[DFT (r2SCAN)] AuBa2 (space group No. 166) (remark: doubtful: two programs disagree under PBEsol): E_form = -0.56 eV per atom
[hybrid DFT (HSE06)] ilmenite-type SnMnO3 (remark: not the ground state): frequency of the lowest Γ-point optical mode (negative values denote imaginary frequencies) = 137.1 cm^-1
[PET-OMat-S (machine-learned potential)] Sn3Si4C3 (space group No. 160), (0001) plane strained biaxially by +2% (remark: without LO-TO splitting): highest Γ-point phonon frequency = 821 cm^-1
[DFT (r2SCAN)] Hf2BSe (space group R3m): average volume per atom = 16.9 Å³/atom
[DFT (r2SCAN)] In6AlP4As3 (space group R3m): frequency of the lowest Γ-point optical mode (negative values denote imaginary frequencies) = 29.17 cm^-1
[DFT-PBEsol] Ca4N2HBr (space group No. 166): calculated VBM–CBM gap = 2.21 eV
[hybrid DFT (HSE06)] PbCaSe2 (space group No. 65): calculated VBM–CBM gap = 1.08 eV
[rVV10] AlSiTe3 (space group C2/m), on the lattice of InSiTe3: frequency of the lowest Γ-point optical mode (negative values denote imaginary frequencies) = 55.10 cm^-1
[DFT (LDA)] ScNi (space group Pm-3m): average volume per atom = 14.7 Å³/atom; vs observed: volume = 15.94 Å³/atom (diffraction)
[hybrid DFT (HSE06)] Zn2HgCdSe4 (space group No. 8), +2% axial strain along [100] at fixed cross-section: mean NN distance = 2.536 Å, shortest Cd–neighbor distance in the first coordination shell = 2.649 Å, longest center-to-vertex distance in the Cd coordination polyhedron = 2.662 Å
[hybrid DFT (HSE06)] hexagonal MoP: calculated VBM–CBM gap = 0.00 eV; vs observed: band gap = 0 eV (a metal, no gap)
[DFT-PBEsol] ZrSiC2 (space group No. 156), at a pressure of 2.5 GPa: frequency of the lowest Γ-point optical mode (negative values denote imaginary frequencies) = 164.6 cm^-1, direction-averaged lattice contribution to the thermal conductivity at 300 K = 38.26 W/(m K), basal-plane (⊥ c) lattice thermal conductivity at T = 300 K = 46.60 W/(m K), κ_ph ∥ c at 300 K = 21.59 W/(m K), Tr(κ_L)/3 at 300 K with zero isotopic mass variance = 40.49 W/(m K)
[PBEsol+DMFT] Co3Ni2 (space group No. 166): largest screened d-shell local moment in the paramagnetic phase = 0.925 μB, largest instantaneous d-electron local moment = 1.651 μB, mass enhancement m*/m = 2.296
[DFT (r2SCAN)] VYO4 (space group No. 141), at a pressure of 6 GPa (remark: without LO-TO splitting): highest Γ-point phonon frequency = 948 cm^-1; vs observed: VYO4 (I41/amd) at ambient pressure: highest zone-centre phonon = 891.1 cm⁻¹ (Raman)
[hybrid DFT (HSE06)] SnNa2GeBr6 (space group No. 146) (remark: doubtful: the cell's symmetry or starting geometry may have kept it from a lower structure; without LO-TO splitting): highest Γ-point phonon frequency = 162 cm^-1
[r2SCAN+rVV10] Ag2Ni3La (space group No. 65): E_form = -0.12 eV per atom